Calculated properties

1. ZrSi3O8 (space group Cmmm): HSE06@PBE calculated direct gap E$_{g}$,dir 5.093 eV
2. cubic CsO$_{4}$Cl (space group F$\bar{4}$3m), (111) in-plane biaxial strain of +3.6%, no out-of-plane cell relaxation: revPBE calculated direct gap E$_{g}$,dir 5.152 eV
3. SbNbO$_{4}$ (space group P$\bar{1}$), lattice parameters set to AsNbO$_{4}$ values: HSE06@PBE calculated direct gap E$_{g}$,dir 3.865 eV; vs observed: unstrained SbNbO4 (Pna21): band gap 3.1 eV (powder, diffuse reflectance)
4. Bi$_{2}$OTe$_{2}$ (space group P4/nmm): LDA calculated direct gap E$_{g}$,dir 0.649 eV
5. ordered CdSe$_{0.5}$S$_{0.25}$Te$_{0.25}$ (space group Pmm2), -1.5% uniaxial strain parallel to [100]: HSE06@PBE calculated direct gap E$_{g}$,dir 1.018 eV
6. BeBrCl (space group Pbam), -2% uniaxial strain along [001]: HSE06@PBE calculated direct gap E$_{g}$,dir 7.151 eV
7. SnTi$_{2}$O$_{6}$ (space group C2), (001) in-plane biaxial strain of +2%, no out-of-plane cell relaxation: PBE0 calculated direct gap E$_{g}$,dir 6.062 eV
8. calcium chloride, sheet: GLLB-SC calculated direct gap E$_{g}$,dir 10.30 eV
9. In2Ga3N5 (space group R3m): GGA-PBEsol calculated direct gap E$_{g}$,dir 0.183 eV; vs observed: In2Ga3N5 (alloy, P63mc): band gap 2.05 eV (film, optical transmission)
10. Al$_{2}$LuLaO$_{6}$ (space group Imm2), (100) biaxial strain, ε = -0.5%: GGA-PBEsol calculated direct gap E$_{g}$,dir 4.353 eV
11. tin monosulfide (space group Pnma), (010) biaxial strain, ε = -0.8%: revPBE (remark: doubtful: the k-points may have missed a band edge, or a crossing of bands) calculated direct gap E$_{g}$,dir 0.861 eV; vs observed: unstrained SnS (alpha-SnS, orthorhombic Pnma): smallest direct gap 1.3 eV (single crystal, 300 K, spectroscopic ellipsometry)
12. SbNiO$_{3}$ (space group R3): HSEsol calculated direct gap E$_{g}$,dir 2.847 eV, maximum atom-resolved spin moment 1.699 Bohr magnetons
13. Al2PAs (space group Cm): GGA-PBEsol calculated direct gap E$_{g}$,dir 1.685 eV
14. NbTa$_{2}$AsO$_{10}$ (space group Pm), at a pressure of 10 GPa: GGA-PBE calculated direct gap E$_{g}$,dir 0.859 eV
15. Ta$_{3}$SbO$_{10}$ (space group Pmm2): GGA-PBEsol calculated direct gap E$_{g}$,dir 1.891 eV
16. ordered ZnS$_{0.25}$Se$_{0.5}$Te$_{0.25}$ (space group I$\bar{4}$), +1.5% uniaxial strain parallel to [100]: HSE06@PBE calculated direct gap E$_{g}$,dir 2.026 eV